First-principles data

We ran r2SCAN on Mn$_{3}$Si$_{2}$Te$_{6}$ (#163) and found that its largest atomic moment is 4.47 μB, its magnetisation is 0.19 T and its lead of parallel spins over the best other order is -51 meV per magnetic atom. Experimentally, it has an ordered moment of 4.55 μB (for Mn, neutron diffraction).
We ran r2SCAN+rVV10 on ordered HfI$_{0.5}$Br$_{1.5}$ (#31) and found that its formation energy is -1.19 eV/atom.
We ran r2SCANh on vacancy-ordered double perovskite Rb$_{2}$TeCl$_{6}$ and found that its magnetic moment is 0.00 μB/atom.
When Ti3Rh2Cd3 (P-62m) is calculated with r2SCAN, the density is 8.30 g/cm³, the energy above competing phases is 33 meV/atom, the cohesive energy is 3.94 eV/atom and the states at Fermi level is 0.61 per eV per atom.
We ran r2SCAN on V$_{2}$TaB$_{2}$ (#26) and found that its shear modulus is 202 GPa and its Young's modulus is 485 GPa.
We ran r2SCAN on Sn$_{2}$Hg$_{2}$Ba (#139) and found that its density is 8.56 g/cm³, its energy above competing phases is 14 meV/atom, its cohesive energy is 2.35 eV/atom and its states at Fermi level is 0.22 per eV per atom.
We ran r2SCAN on Mn$_{2}$Li$_{5}$P$_{4}$ (#82) and found that its formation energy is -0.60 eV/atom.
We ran r2SCAN on Zn$_{2}$RhGd (#139) and found that its largest atomic moment is 7.04 μB, its magnetisation is 0.00 T, its size of the spin polarisation at Fermi level is 0.0 % and its lead of parallel spins over the best other order is -17 meV per magnetic atom.
We ran an optimally tuned hybrid (PBE-based, with a spin-orbit correction) on LaCs$_{2}$IO$_{6}$ (#225) and found that its theoretical excess of the least direct gap over the band gap, by the optimally tuned hybrid is 0.03 eV.
When FePO$_{4}$·H$_{2}$O (#15) is calculated with r2SCAN+U, the formation energy is -1.85 eV/atom.
When V$_{2}$NaF$_{5}$ (#44) is calculated with HSE06, the band gap by HSE06 is 3.13 eV.
When Hf$_{3}$Lu$_{4}$O$_{12}$ (#2) is calculated with HSE06, the formation energy is -3.68 eV/atom.
We ran PBE on cubic Laves phase Os$_{2}$Np and found that its magnetic moment is 0.00 μB/atom. In the lab, it shows a saturation moment per atom of 0.1467 μB (bulk magnetization).
We ran PBE on ScLaCaO$_{4}$ (#12) and found that its volume is 14.4 Å³/atom.
We ran HSE06 on Zr$_{2}$Li$_{2}$CN$_{2}$ (#166) and found that its theoretical band gap is 0.47 eV.
We ran PBE on LuBO$_{3}$ (#62) and found that its density is 7.34 g/cm³, its energy above competing phases is 94 meV/atom and its cohesive energy is 6.92 eV/atom. When LuBO3 (phase not stated) is measured, the density is 6.9 g/cm³.
We ran r2SCAN on Ag$_{2}$BaO$_{2}$ (#141) and found that its theoretical band gap is 2.17 eV.
When P$_{2}$Cl$_{4}$ (#2) is calculated with r2SCAN+D4, the magnetic moment is 0.00 μB/atom.
We ran r2SCAN on AgHgVO4 (Cmcm) and found that its formation energy is -1.43 eV/atom.
When Sr3Os2Tc2O12 (R32) (transition: Néel) is calculated with r2SCAN linear response, Monte Carlo, the Néel temperature by linear response is 872 K.
We ran HISS on NiCO$_{3}$ (#167) and found that its theoretical band gap by HISS is 6.60 eV and its theoretical excess of the least direct gap over the band gap by HISS is 0.02 eV.
We ran HSE06 on NaTl2GaF6 (Fm-3m) and found that its theoretical least direct gap is 5.53 eV.
We ran HSEsol on GaNaCs$_{2}$P$_{2}$ (#72) and found that its theoretical least direct gap is 2.15 eV and its density is 4.09 g/cm³. As measured, GaNaCs2P2 (phase not stated) has a density of 4.01 g/cm³ (orthorhombic, X-ray density).
When GdO$_{2}$H (#11) is calculated with PBE, the largest atomic moment is 6.80 μB, the magnetisation is 0.00 T and the lead of parallel spins over the best other order is -7 meV per magnetic atom.
When AlCuLi$_{4}$S$_{4}$ (#121) is calculated with PBE, the magnetic moment is 0.00 μB/atom.
We ran r2SCAN on Rh$_{2}$O$_{3}$ (#12) and found that its volume is 11.8 Å³/atom.
We ran r2SCAN+rVV10 on HgTl$_{2}$Te$_{4}$ (#70) and found that its volume is 34.6 Å³/atom.
We ran PBE on double perovskite CrFeLa$_{2}$O$_{6}$ (#148) and found that its volume is 12.1 Å³/atom.
We ran PBE on BiHf$_{2}$ (#139) and found that its density is 12.97 g/cm³, its energy above competing phases is 83 meV/atom, its cohesive energy is 5.20 eV/atom and its states at Fermi level is 0.87 per eV per atom.
We ran PBE on Cu4FeS5 (P2) and found that its formation energy is -0.27 eV/atom.
When TlTaS3 (Pnma) is calculated with r2SCAN+rVV10, the bulk modulus is 41 GPa.
When MnCoF$_{6}$ (#148) is calculated with r2SCAN+U, the magnetic moment is 0.75 μB/atom.